r2SCAN+D3(BJ)-ATM predicts that triclinic ordered MgSe0.75S1.25 [P1] has an electron effective mass of 0.26 m_e.
PBE+D3(BJ) predicts that monoclinic Ta2PdS2Se4 [C2/m] has a formation energy of -0.8 eV/atom.
DFT-LDA gives tetragonal Sn3CuO4 [P4mm] ((001)-plane biaxial strain: -0.8%) a density of states within about 0.2 eV of the Fermi level of 0.212 states/eV per atom.
DFT-LDA gives orthorhombic PdCa2O3 [Immm] (using the Sr2PdO3 cell parameters) (remark: doubtful) a density of states within about 0.2 eV of the Fermi level of 0.133 states/eV per atom.
SevenNet-l3i5 (machine-learned potential) gives orthorhombic NiPt2Si6 [Immm] (remark: without LO-TO splitting) a highest zone-center phonon of 340 cm-1.
DFT (r2SCAN) gives monoclinic MoWP3N [Cm] a theoretical band gap of 0.0 eV.
RPBE predicts that hexagonal SnS2 [P6_3/mmc] (remark: doubtful) has a density of states within about 0.2 eV of the Fermi level of 0.124 states/eV per atom.
hybrid DFT (HSE06) predicts that tetragonal ordered PbS0.2Se0.2Te0.6 [I4mm] (+1.6% axial strain in the [001] direction) has a theoretical smallest direct gap of 1.027 eV.
In experiments on Mg0.5Zn0.5O (alloy, P63mc), the band gap is 4.5 eV (film). HSE06@PBE predicts that orthorhombic ordered Mg0.5Zn0.5O [Pmn2_1] ((001)-plane biaxial strain: -0.8%) has a theoretical smallest direct gap of 3.533 eV.
HSE06@PBE predicts that monoclinic SnSi2O6 [C2] ((001)-plane biaxial strain: -1.6%) has a theoretical band gap of 5.1 eV.
PET-OMAD-S (machine-learned potential) gives chalcopyrite AgAlSe2 [I-42d] an elastic constant C44 of 13.26 GPa, a Poisson's ratio (Hill average) of 0.392, a longitudinal speed of sound in a polycrystal of 3.922 km/s, a transverse speed of sound in a polycrystal of 1.656 km/s and an elastic Debye temperature of 193.1 K.
In the lab, BN (hexagonal (layered), P63/mmc) shows a smallest direct gap of 6.42 eV (film, 300 K, photocurrent excitation spectroscopy). PBE0@PBE gives hexagonal BN (-3% [11-20] uniaxial strain, lateral dimensions fixed) (remark: doubtful: the step to a band edge, which was taken from another method's bands, may not hold here) a theoretical smallest direct gap of 5.676 eV.
MACE-MPA-0 (machine-learned potential) gives CrFeAs2 [P-3m1] (remark: doubtful: it relaxed to a cell whose proportions differ from the given one's by over 8%) a formation energy of -0.1 eV/atom.
PET-MAD-S 1.6+D3(BJ) (machine-learned potential) gives orthorhombic InB3N4 [Imm2] a volume of 12 Å³/atom.
DFT-LDA predicts that a 2D sheet of GeSe (uniaxially strained by +4.8% along a shortest lattice vector) (remark: doubtful: the k-points may have missed a band edge, or a crossing of bands) has an electron affinity of 4.0 eV.
DFT (PBEsol) gives Al3NAs2 [I-4m2] a bulk modulus of 95 GPa.
RPBE gives hexagonal Zn5Ag5Sr2 [P6mm] ((0001)-plane biaxial strain: +1.5%) (remark: doubtful) a density of states within about 0.4 eV of the Fermi level of 0.465 states/eV per atom.
DFT (PBEsol) gives a 2D sheet of ordered GaSe0.5S0.5 a formation energy of -0.6 eV/atom.
HSE06@PBE predicts that rhombohedral ordered In1.5Al0.5O3 [R3] has a theoretical smallest direct gap of 3.148 eV.
PBE+D3(BJ) gives trigonal ordered In0.75Ga0.25Se0.75S0.25 [P3m1] a formation energy of -0.5 eV/atom.
DFT-LDA gives tetragonal ordered Cd0.5Hg0.5Se [P-4m2] (remark: doubtful) an elastic constant C44 of 15.56 GPa, a Poisson's ratio (Hill average) of 0.415, a longitudinal speed of sound in a polycrystal of 3.300 km/s, a transverse speed of sound in a polycrystal of 1.258 km/s and an elastic Debye temperature of 140.2 K.
DFT (r2SCAN) predicts that 3R-TaS2 has a density of states within about 0.2 eV of the Fermi level of 0.707 states/eV per atom and a mean Fermi velocity of 2.836 10⁵ m/s.
As measured, TiMgO3 (R-3) has a volume of 10.25 Å³/atom (diffraction). DFT (PBE) predicts that LiNbO3-type TiMgO3 [R3c] has a volume of 10 Å³/atom.
When unstrained SiO2 (phase not stated) is measured, the band gap is 9.0 eV (indirect). HSE06@PBE predicts that orthorhombic tridymite (SiO2) [C222_1] (+2.4% [100] uniaxial strain, lateral dimensions fixed) has a theoretical band gap of 7.3 eV.
DFT (PBE) predicts that BaSb2O6 [P-31m] (on the lattice of SrSb2O6) has a lowest optical phonon at the zone centre (negative if imaginary) of 105.0 cm⁻¹, a mean electronic relative permittivity of 3.546, a long-wavelength refractive index (mean over directions) of 1.883 and a birefringence (extraordinary less ordinary index) of -0.154.
optB88-vdW predicts that cubic IrRu [Pm-3m] has a density of states within about 0.2 eV of the Fermi level of 1.971 states/eV per atom, a mean Fermi velocity of 3.140 10⁵ m/s, a spin polarisation near the Fermi level of 6.30 % and a largest spin moment on one atom of 0.453 μB.
DFT (PBEsol) predicts that rhombohedral Al2YLaO6 [R32] has a theoretical smallest direct gap of 4.534 eV.
DFT-LDA predicts that CaZn2S2Se [Imm2] has a theoretical band gap of 1.7 eV.
HSE06@PBE gives monoclinic Si2GeO6 [C2] a theoretical smallest direct gap of 6.961 eV.
DFT (PBEsol) gives MgCdTe2 [I-42d] (+2% uniaxial strain along [001]) a volume of 34 Å³/atom.
As measured, TiBaO3 (tetragonal, P4mm) has a band gap of 3.3 eV. hybrid DFT (HSE06) predicts that orthorhombic TiBaO3 [Amm2] has a theoretical band gap of 3.4 eV.
SevenNet-0 (machine-learned potential) predicts that trigonal Ag2BaO2 [P-3m1] (remark: doubtful: it relaxed to a cell whose proportions differ from the given one's by over 8%) has a bulk modulus of 70 GPa.